compound; symmetry; system; theory; remark; result; experimental value
monoclinic zirconium titanate; C2/m, monoclinic; -0.75% (010) biaxial strain; PET-OMat-S (machine-learned potential); -; "strain-induced change in total energy 1.484 meV/atom; average of the two in-plane principal stresses (tension taken as positive) -2.342 GPa"; -
orthorhombic CrCTe; Pmn2_1, orthorhombic; (010)-plane biaxial strain: +2%, cell clamped out of plane; GGA-PBE; -; computed Eg 0.00 eV; -
rock-salt calcium telluride; Fm-3m, cubic; -; revPBE; -; orientationally averaged effective hole mass (harmonic average) 0.346 mₑ; -
Sr2BiNbO6; Amm2; -; GGA-PBE; -; "arithmetic mean of the Voigt and Reuss shear moduli 12.76 GPa; E_VRH 34.53 GPa; ν_VRH 0.353; polycrystalline longitudinal elastic wave velocity vl 3.757 km s⁻¹; polycrystalline transverse sound velocity 1.792 km s⁻¹"; -
orthorhombic Mo3ReS8; Pmm2, orthorhombic; +1% uniaxial deformation along [001], cell otherwise fixed; rev-vdW-DF2; -; computed Eg 0.00 eV; -
tetragonal HZO; I4_1/a, tetragonal; -; SevenNet-0+D3(BJ) (machine-learned potential); without LO-TO splitting; maximum zone-center phonon frequency (no LO-TO splitting) 683 cm^-1; -
bcc tungsten; -; -; GGA-PBE; -; volume per atom 16.1 Å³/atom; volume 15.85 Å³/atom (298 K, diffraction)
monoclinic WMoO6; P2_1, monoclinic; -; r²SCAN; -; volume per atom 13.8 Å³/atom; -
cubic Ag2LiScF6; Fm-3m, cubic; P = 6 GPa; r²SCAN; -; orientationally averaged effective hole mass (harmonic average) 2.604 mₑ; -
orthorhombic TiMoAl2; Pmmm, orthorhombic; -; MACE-MPA-0 (machine-learned potential); without LO-TO splitting; maximum zone-center phonon frequency (no LO-TO splitting) 344 cm^-1; -
tetragonal ZrTi3O8; P-4m2, tetragonal; ε_[110] = -1.5%, uniaxial; GGA-PBEsol; -; mean lateral strain ε_lat 0.637 %; -
B2 ZnEr; Pm-3m, cubic; -; GGA-PBE; -; "D(E) averaged from about 0.2 eV below to about 0.2 eV above EF 2.385 states/eV per atom; average Fermi velocity 1.302 10⁵ m/s; spin polarisation near the Fermi level -72.57 %; maximum local spin moment 2.458 Bohr magnetons"; -
trigonal Ge2SbGaTe5; P3m1, trigonal; -; rev-vdW-DF2; -; D(E) averaged from about 0.2 eV below to about 0.2 eV above EF 0.300 states/eV per atom; -
monoclinic InAgO; C2/m, monoclinic; -; SevenNet-0 (machine-learned potential); -; volume per atom 20.0 Å³/atom; -
rhombohedral Tl4C3; R-3m, rhombohedral; -; GGA-PBEsol; -; D(E) averaged from about 0.2 eV below to about 0.2 eV above EF 0.185 states/eV per atom; -
orthorhombic Na4Mg2SeS3; Fmm2, orthorhombic; +4.5% uniaxial deformation along [010], cell otherwise fixed; PBE0@PBE; -; computed smallest direct gap 4.128 eV; -
β-zirconium nitride chloride; -; -3% (0001) biaxial strain; r²SCAN+D3(BJ); -; "orientationally averaged effective hole mass (harmonic average) 0.815 mₑ; strain-induced change in total energy 26.78 meV/atom; average of the two in-plane principal stresses (tension taken as positive) -8.562 GPa"; -
rhombohedral KHgBr3; R-3c, rhombohedral; -; GGA-PBE; doubtful; orientationally averaged effective hole mass (harmonic average) 0.666 mₑ; -
diamond cubic silicon; -; -; r²SCAN; -; K0 98 GPa; bulk modulus 98 GPa (isothermal)
trigonal Al4Se3S; P3m1, trigonal; -; GW (G0W0@PBE); -; computed smallest direct gap 3.301 eV; -
rutile niobium dioxide; P4_2/mnm, tetragonal; -; r²SCAN; -; D(E) averaged from about 0.2 eV below to about 0.2 eV above EF 0.493 states/eV per atom; -
orthorhombic TaNbP2; Pmm2, orthorhombic; ε_[100] = -1%, uniaxial; GGA-PBE; -; computed Eg 0.00 eV; -
wurtzite aluminum arsenide; P6_3mc, hexagonal; -; DFT-LDA; -; K0 76 GPa; AlAs (zincblende, F-43m): bulk modulus 74 GPa
rhombohedral MgPbSSe; R3m, rhombohedral; -; SevenNet-0 (machine-learned potential); -; "arithmetic mean of the Voigt and Reuss shear moduli 25.46 GPa; E_VRH 66.77 GPa; elastic stiffness constant C11 83.73 GPa; elastic stiffness constant C12 39.93 GPa; elastic stiffness constant C13 44.91 GPa; elastic stiffness constant C33 110.6 GPa"; -